Calculated properties

Within HSE, Rb2AgVCl6 in I4/m is found to have a theoretical energy gap of 3.02 eV. L12 ZrIr3 in Pm-3m was studied in r²SCAN, where its mean atomic volume equals 15.5 Å^3/atom. In the lab, it shows a volume of 15.33 Å³/atom (diffraction). Within r²SCAN, CaGaAs in Pnma is found to have an enthalpy of formation of -0.93 eV atom⁻¹. LaMg4Ni2 in I4/mmm was studied in r²SCAN, where its net magnetization equals 0.00 μB/atom.